Computed values

PbSiC₂ (P4̄m2) by PBEsol -> calculated band gap 0.91 eV
hafnium platinum selenide HfPtSe₄ (C2/m), in the unit cell of TiPtSe₄ by PBE+D3(BJ) -> calculated band gap 0.00 eV
cristobalite-type GeO₂ (P4₁2₁2), ε_biax = -2.4% in the (001) plane by HSE06 -> calculated band gap 4.98 eV; vs experimental value: unstrained GeO2 (rutile, P42/mnm): band gap 4.6 eV (single crystal, spectroscopic ellipsometry)
Ga3AlP2As2 (Pmm2), +2% uniaxial strain along [001], other dimensions held by HSE06@PBE -> calculated band gap 1.69 eV
intermetallic ScVMo₂ (P2/m) by optB88-vdW -> calculated band gap 0.00 eV
intermetallic Au₃Ag₂Sn (C2/m), ε_biax = -2.4% in the (001) plane by PBEsol -> calculated band gap 0.00 eV
Al, at 16 GPa by r2SCAN -> calculated band gap 0.00 eV; vs experimental value: Al (Fm-3m) at ambient pressure: band gap 0 eV (a metal, no gap)
Bi₂SeTe₂, 2D form by PBE -> calculated band gap 0.86 eV
titanium vanadium oxide TiV₃O₈ (P2/m), ε_biax = -0.5% in the (001) plane by PBEsol -> calculated band gap 0.00 eV
LuCuNBr (P3m1) by PBE -> calculated band gap 1.69 eV
indium gallium aluminum oxide In₂GaAlO₆ (R3), -0.75% [11̄00] uniaxial strain by HSE06@PBE -> calculated band gap 3.78 eV
Cd3ZnSeTe3 (R3m), at 1.5 GPa by HSE06 -> calculated band gap 1.29 eV